Calculated properties

| Crystal | Symmetry | System | Functional | Remark | Cell volume per atom [Å³/atom] | experiment |
|---|---|---|---|---|---|---|
| Ti2WRh | P4/mmm | - | OFR2 | - | 15.1 | - |
| Al3P2As | Imm2 | - | PET-OMat-S (machine-learned potential) | - | 21.7 | - |
| GaBrI2 | P-1 | at p = 8 GPa | HSE06+D3 | - | 27.8 | - |
| ordered AlAs0.25Sb0.75 | P-4m2 | [100] axis strained uniaxially by +2% | DFT (LDA) | - | 27.3 | - |
| TiMnPb | P6_3/mmc | - | DFT (PBEsol) | doubtful | 17.2 | - |
| L12 Fe3Pt | Pm-3m | +1.2% isotropic strain within the (110) plane | MACE-MPA-0 (machine-learned potential) | - | 13.3 | unstrained Fe3Pt (Pm-3m): volume 12.97 Å³/atom (diffraction) |
| In3VSe4 | I-43m | - | DFT (PBEsol) | - | 26.5 | - |
| Ta3Ga4 | Immm | - | HSE12 | - | 16.1 | - |
| BaCO3 | Imm2 | - | SevenNet-0 (machine-learned potential) | - | 16.8 | BaCO3 (Pnma): volume 15.22 Å³/atom (diffraction) |
| Ba2In6BiSb | Amm2 | - | vdW-DF2 | - | 39.9 | - |
| MgSn5 | P-6m2 | - | PBEsol+D3 | - | 24.8 | - |
| HfTaNi4Si4 | Cmmm | at p = 15 GPa | DFT (r2SCAN) | - | 12.2 | - |